{"compound": "barium iron selenide (BaFe2Se3)", "space_group": "Pm", "method": "r2SCAN meta-GGA", "TN [K]": 476, "mean-field transition temperature TMF [K]": 1390, "Weiss temperature θW [K]": 210, "magnon bandwidth [meV]": 319, "spin-wave velocity along the fastest direction [km/s]": 43, "lowest magnon propagation speed [km/s]": 12, "observed": "BaFe2Se3 (Pnma): Néel temperature 256 K (block-type antiferromagnetic order, neutron diffraction), highest magnon energy 198 meV (the centre of the highest band, at 5 K, by inelastic neutron scattering, on a powder)"}
{"compound": "Bi(HSeO3)(SeO3)", "space_group": "Cc", "method": "r2SCAN + SOC", "spin-orbit-induced spin splitting in the valence band [meV]": 2}
{"compound": "cesium scandium vanadium iodide (CsScVI6)", "space_group": "P312", "method": "r2SCAN+U+rVV10", "average spin moment per V atom including induced moments [μB]": 3}
{"compound": "silver bismuth vanadium sulfide (Ag2BiV3S6)", "space_group": "P-62m", "method": "r2SCAN meta-GGA", "mean atomic volume [Å³ per atom]": 18}
{"compound": "Ca6Zn5Sn", "space_group": "Immm", "method": "r2SCAN meta-GGA", "real part of the dielectric function at 633 nm": -4.8, "optical dielectric constant (imaginary part, 633 nm)": 12}
{"compound": "intermetallic CoPd2Cu", "space_group": "R-3m", "method": "r2SCAN meta-GGA", "avg. Im ε_inter for λ from 800 to 2500 nm": 37}
{"compound": "calcium niobium germanide (CaNbGe3)", "space_group": "P6_3/mmc", "method": "r2SCAN meta-GGA", "reflectance at 450 nm [%]": 49, "reflectance at 550 nm [%]": 48, "reflectance at 633 nm [%]": 52, "reflectance at 650 nm [%]": 52}
{"compound": "intermetallic HfZrPd2Sn2", "space_group": "Pm", "method": "r2SCAN meta-GGA", "hole effective mass along b [m_e]": 0.70, "hole mass along an axis tilted 17° from [10−1] [m_e]": 0.71, "hole mass along an axis tilted 6° from [101] [m_e]": 0.73}
{"compound": "titanium palladium germanide (TiPdGe)", "space_group": "Pnma", "method": "r2SCAN meta-GGA", "calculated bandgap [eV]": 0.0}
{"compound": "intermetallic YNi2Al2", "space_group": "I4/mmm", "method": "r2SCAN meta-GGA", "shear modulus μ [GPa]": 39.8, "Young modulus [GPa]": 107, "ν": 0.35, "ρ_calc [g/cm³]": 5.36, "bulk modulus (K) [GPa]": 118, "elastic anisotropy index Aᵁ": 0.71}
{"compound": "Ag5Cu2F12", "space_group": "C2/m", "method": "r2SCAN meta-GGA", "shear modulus μ [GPa]": 14.8, "Young modulus [GPa]": 41.3, "ν": 0.40, "ρ_calc [g/cm³]": 5.74, "bulk modulus (K) [GPa]": 62.5, "elastic anisotropy index Aᵁ": 1.6}
{"compound": "V6FePt", "space_group": "Amm2", "method": "r2SCAN meta-GGA", "magnetic moment per atom [μ_B/atom]": 0.2}
{"compound": "Ba2PtSnO6", "space_group": "R-3m", "method": "r2SCAN meta-GGA", "number of electrons in occupied 5p states per Sn atom": 0.9, "barycentre of the filled part of the Sn 5p band referenced to the valence band edge Ev [eV]": -4.65, "number of electrons in occupied 2p states per O atom": 5.1, "barycentre of the filled part of the O 2p band referenced to the valence band edge Ev [eV]": -2.82}
{"compound": "intermetallic Sr3In2Ga2", "space_group": "C2/m", "method": "r2SCAN meta-GGA", "incompressibility [GPa]": 36}
{"compound": "Fe2BP3O12", "space_group": "P6_3/m", "method": "r2SCAN + SOC", "magnetocrystalline anisotropy constant [MJ/m³]": -0.10, "E_MAE [meV per magnetic atom]": -0.068}
{"compound": "intermetallic Sr2AgIn12", "space_group": "P4/nbm", "method": "r2SCAN meta-GGA", "mean atomic volume [Å³ per atom]": 28}
{"compound": "zirconium selenide (Zr3Se2)", "space_group": "I4/mmm", "method": "r2SCAN+rVV10", "volume-normalized absorption cross section of a small nanosphere in water (400–700 nm) [μm²/μm³]": 15, "volume-normalized absorption cross section of a small nanosphere in water (700–1350 nm) [μm²/μm³]": 5.3}
{"compound": "K3Cr(OH)6", "space_group": "R-3c", "method": "r2SCAN+U", "hole effective mass in the ab plane [m_e]": 35, "c-axis hole effective mass [m_e]": 48}
{"compound": "FeC6O2N6H8", "space_group": "C2/m", "method": "r2SCAN+rVV10", "number of electrons in occupied 3d states per Fe atom": 6.1, "barycentre of the filled part of the Fe 3d band referenced to the valence band edge Ev [eV]": -3.11, "number of electrons in occupied 2p states per C atom": 2.2, "barycentre of the filled part of the C 2p band referenced to the valence band edge Ev [eV]": -6.61, "number of electrons in occupied 2p states per O atom": 4.5, "barycentre of the filled part of the O 2p band referenced to the valence band edge Ev [eV]": -6.29}
{"compound": "lanthanum copper silicide (La2CuSi3)", "space_group": "Fmmm", "method": "r2SCAN meta-GGA", "L*": 73, "CIELAB red-green coordinate a*": 3, "CIELAB b*": 2, "CIELAB chroma C*": 3}
{"compound": "potassium cobalt oxide (KCoO2)", "space_group": "I-42d", "method": "r2SCAN+U", "mean Bader basin volume V_Bader of K [Å^3]": 18.2, "mean Bader basin volume V_Bader of Co [Å^3]": 9.9, "mean Bader basin volume V_Bader of O [Å^3]": 15.5}
{"compound": "intermetallic Ca3Ga11", "space_group": "Immm", "method": "r2SCAN meta-GGA", "width of the hyperbolic frequency range [eV]": 0.00, "avg. Im ε_inter for λ from 800 to 2500 nm": 45}
{"compound": "intermetallic TaNb2Mo", "space_group": "F-43m", "method": "r2SCAN meta-GGA", "L*": 79, "CIELAB red-green coordinate a*": 0.00, "CIELAB b*": 0.00, "CIELAB chroma C*": 0.00}
{"compound": "Ca2As2O7", "space_group": "P-1", "method": "r2SCAN meta-GGA", "formation enthalpy [eV atom⁻¹]": -2.3}
{"compound": "intermetallic Hf3MoFe8", "space_group": "R3m", "method": "r2SCAN + SOC", "magnetocrystalline anisotropy constant [MJ/m³]": -0.42, "E_MAE [meV per magnetic atom]": -0.055, "spin-only saturation magnetization μ₀M_s [T]": 1.16}
{"compound": "K2AgTaSe4", "space_group": "Fddd", "method": "r2SCAN+rVV10", "number of electrons in occupied 3p states per K atom": 6.0, "barycentre of the filled part of the K 3p band referenced to the valence band edge Ev [eV]": -13.57, "number of electrons in occupied 4d states per Ag atom": 9.8, "barycentre of the filled part of the Ag 4d band referenced to the valence band edge Ev [eV]": -3.66, "number of electrons in occupied 5d states per Ta atom": 3.8, "number of electrons in occupied 4p states per Se atom": 4.7}
{"compound": "Cu2HgSnTe2S2", "space_group": "Fmm2", "method": "r2SCAN+rVV10", "average Bader charge of Cu [e]": 0.39, "average Bader charge of Hg [e]": 0.33, "average Bader charge of Sn [e]": 1.12, "average Bader charge of Te [e]": -0.32, "average Bader charge of S [e]": -0.80}
{"compound": "rubidium thallium bromide (Rb3Tl2Br5)", "space_group": "C2/m", "method": "r2SCAN+rVV10", "energy offset between the first and second valence bands [eV]": 0.37}
{"compound": "potassium tin arsenide (K3SnAs3)", "space_group": "Cm", "method": "r2SCAN+rVV10", "average Bader charge of K [e]": 0.75, "average Bader charge of Sn [e]": 0.19, "average Bader charge of As [e]": -0.81}
{"compound": "potassium manganese iridium phosphide (KMnIrP2)", "space_group": "I-4m2", "method": "r2SCAN meta-GGA", "nearest-neighbour Ir–P distance [Å]": 2.33, "nearest-neighbour Mn–P distance [Å]": 2.33, "nearest-neighbour K–P distance [Å]": 3.40}
{"compound": "BaYCuFeO5", "space_group": "P4mm", "method": "r2SCAN+U", "stiffness coefficient c11 [GPa]": 272, "stiffness coefficient c12 [GPa]": 162, "stiffness coefficient c13 [GPa]": 71.0, "stiffness coefficient c33 [GPa]": 115, "stiffness coefficient c44 [GPa]": 53.7, "stiffness coefficient c66 [GPa]": 127}
{"compound": "lithium rhenium oxide (Li8ReO6)", "space_group": "R-3", "method": "r2SCAN meta-GGA", "electron band mass [m_e]": 5.90}